Computed values

With r²SCAN, we obtain for beta-Y2NCl3 a mean electron mass of 1.41 m_e.

Calculations on a neutral missing calcium atom (v_{Ca}) (site 1 of 2) in hexagonal Ca3AsP2 in P-62m, #189 (36-atom cell, μ_i = μ_i(pure element)) with PBEsol yield a defect formation energy of 4.0 eV.

With HSE06, we obtain for tantalum at the vanadium position (Ta_{V}) (site 1 of 3) in monoclinic V3NbO10 in Pm, #6 (8.33% Ta doping) a lattice constant a of 4.231 Å, a lattice constant b of 3.634 Å, a lattice constant c of 11.89 Å, a mean distance from the doped site to its 5 nearest neighbours of 1.939 Å and a change in volume per atom of -0.635 %.

With PBEsol, we obtain for the (11-20) surface of trigonal Ni2PdCo3 in P3m1, #156 (t_film = 3.8 Å) a work function of 4.7 eV.

Calculations on a neutral missing aluminum atom (v_{Al}) (site 2 of 4) in orthorhombic Al4Pt2TaTi in Pmm2, #25 (32-atom host supercell) with PBEsol yield a density of states within about 0.4 eV of the Fermi level of 0.706 states/eV per atom.

Calculations on the (111) surface of L12 ZnCu3 (t_film = 6.3 Å) with LDA yield a work function of 4.9 eV.

Calculations on the (100) surface of tetragonal GaRb4I5 in I4, #79 (t_film = 11.2 Å) with HSE06 yield an ionization energy of 5.5 eV.

Calculations on the (11-20) surface of trigonal AlW2 in P-3m1, #164 (t_film = 8.9 Å) with PBEsol yield a surface energy of 2.7 J/m2.

With r2SCAN+D3(BJ), we obtain for tellurium at the vanadium position (Te_{V}) in palmierite-type V2Ba3O8 (25% Te doping) (remark: doubtful: the cells may differ in a second way, such as a distortion that only some of them made, so their differences needn't come from the stated change) a calculated widest gap near the Fermi level of 1.744 eV and a calculated gap between filled and empty levels of 0.000 eV. When undoped V2Ba3O8 (R-3m) is measured, the band gap is 3.8 eV (powder, diffuse reflectance).

Calculations on the (001) surface of monoclinic AgBa4Ge in C2/c, #15 (t_film = 12.3 Å) with r²SCAN yield a density of states within about 0.2 eV of the Fermi level of 0.967 states/eV per atom.

Calculations on the (11-20) surface of rhombohedral ZnPtSrBa in R3m, #160 (t_film = 4.4 Å) with PBEsol yield a work function of 2.6 eV.

With PET-OMat-S+D3(BJ) (machine-learned potential), we obtain for bismuth at the silver position (Bi_{Ag}) in delafossite InAgO2 in R-3m, #166 (site fraction 1/7) a substitution energy of 0.0 eV.